First-principles data

compound  symmetry  case  theory  remark  result  experiment
AlTaCSi  R3m  Ga substituting for Si, 1 in 7  GGA-PBE  -  lattice parameter a 3.055 Å; lattice constant c 19.91 Å; average nearest-neighbor distance at the 12-coordinate dopant site 2.915 Å; atomic volume change ΔΩ/Ω$_{0}$ 0.686 %  -
rock-salt indium arsenide  -  (001) face, 14.1 Å film  PW91  -  E$_{vac}$ − E$_{F}$ 4.57 eV  InAs (F-43m): work function 4.55 eV (300 K, photoelectric emission)
C15 Laves phase Rh$_{2}$Ba  -  La-on-Ba substitution (LaBa), 1 in 8  GGA-PBEsol  -  D(E) averaged from about 0.4 eV below to about 0.4 eV above E$_{F}$ 1.163 states/eV per atom  -
TiFe6Ge6  P6/mmm  -  LDA  -  D(E) averaged from about 0.4 eV below to about 0.4 eV above E$_{F}$ 1.068 states/eV per atom; spin polarisation of the electronic states near the Fermi level -35.21 %; maximum local spin moment 1.339 Bohr magnetons  ordered moment 1.68 μB (for Fe, 2 K, powder neutron diffraction)
TiHfN$_{2}$  Pmmn, #59  (010) face, 4.4 Å film  rev-vdW-DF2  -  D(E) averaged from about 0.2 eV below to about 0.2 eV above E$_{F}$ 0.444 states/eV per atom  -
Ti$_{3}$Si$_{3}$N$_{8}$  P$\bar{6}$, #174  Sb-on-Ti substitution (SbTi), 1 in 6  PBE0  doubtful  total magnetic moment per cell 0.003 Bohr magnetons; maximum local spin moment 0.010 Bohr magnetons  -
TaNbO5  Pm  neutral O vacancy (next to 2 Nb and 1 Ta), 28-atom cell  GGA-PBE  -  computed widest DOS gap near the Fermi level E$_{F}$ 1.622 eV; computed energy gap between occupied and unoccupied states 0.324 eV  -
cadmium oxide  F$\bar{4}$3m, #216  (110) face, 5.4 Å film  SevenNet-0 (machine-learned potential)  -  surface energy σ 0.67 J/m²  CdO (Fm-3m): mean surface energy 0.5 J/m² (rough surface enthalpy from heat of dissolution of powder, heat of solution calorimetry)
AlGaS$_{3}$  C2/m, #12  -  PET-OMat-S+D3(BJ) (machine-learned potential)  -  E$_{f}$ -0.97 eV atom⁻¹  -
NbTaC  P2/m, #10  neutral Ta vacancy (VTa), 24-atom cell  LDA  -  D(E) averaged from about 0.4 eV below to about 0.4 eV above E$_{F}$ 0.513 states/eV per atom  -
LaSiGeTaO$_{8}$  I$\bar{4}$m2, #119  -  HSE06@PBE  -  computed VBM–CBM gap 4.98 eV  -
MoP  P-6m2  (11-20) surface, 8.1 Å film  RPBE  -  E$_{vac}$ − E$_{F}$ 4.22 eV  -
AlInCTe  R3m, #160  -  GGA-PBEsol  -  conduction-band effective mass 0.09 mₑ  -
Li2ClF  P4/mmm  (110) surface, 11.9 Å film  HSE06@PBE  doubtful: the cells may differ in a second way, such as a distortion that only some of them made, so their differences needn't come from the stated change  computed lowest direct band-gap energy E$_{dir}$ 7.862 eV  -
MnZnS2  Cm  Al substituting for Zn, 1 in 8  r²SCAN  doubtful: it includes the strain energy of another functional's geometry  energy of substitution 0.69 eV  -
TiTaSi4  F222  -  GGA-PBEsol  -  lattice parameter a 4.781 Å; unit cell dimension b 8.244 Å; lattice constant c 8.563 Å  -
Al$_{2}$In$_{3}$P$_{4}$Sb  P1, #1  neutral In vacancy (VIn) (next to 4 P), 30-atom cell  GGA-PBEsol  -  average nearest-neighbor outward relaxation at the defect site -0.248 Å; maximum change in position of a host atom 0.318 Å  -
KTlI2  P4/mmm  (110) surface, 9.2 Å film  GGA-PBE  -  ⟨d$_{NN}$⟩ 3.650 Å; film thickness measured between the outermost atomic centers 6.082 Å; minimum nearest-neighbour distance 3.510 Å  -
stishovite (silica)  -  -  GGA-PBEsol  -  computed VBM–CBM gap 4.87 eV  optical gap 8.75 eV (single crystal, 290 K, optical absorption threshold)
WNbSe$_{4}$  P$\bar{6}$m2, #187  neutral Nb antisite on the W site (NbW), 24-atom cell, from the pure elements  r2SCAN+rVV10  -  defect formation enthalpy ΔH$_{f}$ -1.16 eV  -
In3GaSb4  Cm  -  GGA-PBE  -  computed VBM–CBM gap 0.00 eV  -
HfTiSSe3  P3m1  neutral Ti interstitial, 24-atom cell, from the pure elements  GGA-PBE  doubtful: it includes the strain energy of another functional's geometry  defect formation enthalpy ΔH$_{f}$ -1.46 eV  -
TiGeO$_{4}$  Cmmm, #65  (010) face, 13.0 Å film  GGA-PBE  -  computed lowest direct band-gap energy E$_{dir}$ 1.420 eV  -
CrNbO4  I41md  (110) surface, 7.0 Å film  GGA-PBE  -  ionisation energy 6.07 eV  -
silicon carbide  Ama2, #40  -  LDA  -  computed VBM–CBM gap 0.00 eV  SiC (α, P63mc): band gap 3.03 eV
Ga$_{3}$InSe$_{4}$  P3m1, #156  neutral In vacancy (VIn), 32-atom cell  PBE+D3(BJ)  -  average nearest-neighbor outward relaxation at the defect site 0.071 Å; maximum change in position of a host atom 1.232 Å  -
thortveitite (scandium disilicate)  C2/m, #12  -  PBE0  -  computed VBM–CBM gap 7.35 eV  -
CoFe$_{4}$  I4/m, #87  (110) face, 13.5 Å film  GGA-PBE  -  D(E) averaged from about 0.2 eV below to about 0.2 eV above E$_{F}$ 0.715 states/eV per atom; spin polarisation of the electronic states near the Fermi level -33.53 %; maximum local spin moment 2.928 Bohr magnetons  -
Ta2B  Pbcn  -  GGA-PBE  -  D(E) averaged from about 0.4 eV below to about 0.4 eV above E$_{F}$ 0.653 states/eV per atom  -
phenacite-type germanium nitride  -  (0001) face, 6.2 Å film  GGA-PBE  -  electron affinity χ 5.18 eV  -
cadmium metastannate  C2/m, #12  -  GGA-PBE  -  conduction-band effective mass 0.19 mₑ  -
BiSbTe$_{3}$  P2/m, #10  2D sheet, 1 layer  HSE  -  computed VBM–CBM gap 1.17 eV  -